At the DFT-LDA level, B2 ZrRu shows a lattice parameter a of 3.208 angstrom. In the lab, ZrRu (Pm-3m) shows a = 3.25 Å (diffraction).
According to revPBE, monticellite (calcium magnesium orthosilicate) (space group Pnma) has a bulk modulus B of 92 GPa. As measured, it has a bulk modulus of 113 GPa (olivine, single crystal, 300 K, isothermal, K' fixed at 4, natural sample with minor Fe, high-pressure X-ray diffraction).
According to DFT (PBEsol), hexagonal MnPtGa (space group P63/mmc) has a unit cell dimension c of 5.399 angstrom. When it is measured, a = 4.331, c = 5.574 Å (300 K, neutron powder diffraction).
According to r²SCAN with independent particles and HSE06's gap, where absorption reaches 1 per μm, lanthanum oxybromide (space group P4/nmm) (single point on the r2SCAN geometry) has a calculated E_g (optical) of 5.95 eV. Experimentally, it has an optical gap of 5.35 eV (powder, diffuse reflectance edge).
According to vdW-DF2, hexagonal La2O3 (space group P-3m1) has a C33 of 126 GPa, a C44 of 53.0 GPa and a C66 of 37.7 GPa.
At the vdW-DF2 level, ThSi2-type uranium disilicide shows an atomic volume of 20 Å³/atom. When it is measured, the volume is 18.14 Å³/atom (diffraction).
According to DFT (PBEsol), LiBaF3 (space group Pm-3m) (on the r2SCAN structure) (remark: on the structure from r²SCAN) has a high-frequency dielectric constant of 2.67.
At the TASK level, rutile magnesium fluoride (space group P4₂/mnm) (single point on the r2SCAN geometry) shows a calculated min. direct gap of 11.01 eV. When it is measured, the optical gap is 11.8 eV (single crystal, approximate one-photon absorption edge).
According to r²SCAN+D3, δ-cesium lead iodide has an atomic volume of 45 Å³/atom. In experiments on it, the volume is 44.39 Å³/atom (293 K, diffraction).
At the DFT (PBEsol) level, Cu2ZnSnSe4 (space group I-42m) (remark: the same as without the splitting, since it is a metal in PBEsol) shows a frequency of the highest optical mode at Γ with LO–TO splitting of 223 1/cm.
According to OFR2, zinc-blende CdS (space group F-43m) has an effective isotropic shear modulus μ of 16.2 GPa, a polycrystalline Young's modulus E of 44.6 GPa, a Poisson's ratio (polycrystalline average) of 0.381, a C11 of 74.3 GPa, a C12 of 56.9 GPa and a C13 of 56.9 GPa. Measurements on CdS (P63mc) find a Young's modulus of 45 GPa and a Poisson's ratio of 0.364 (isotropic average of measured elastic constants). Measurements on CdS (hexagonal, P63mc) find a shear modulus of 15 GPa (293 K, polycrystal average from single-crystal data).
According to r2SCAN meta-GGA, lillianite Pb₃Bi₂S₆ has an atomic volume of 26 Å³/atom. Experimentally, it has a volume of 25.89 Å³/atom (diffraction).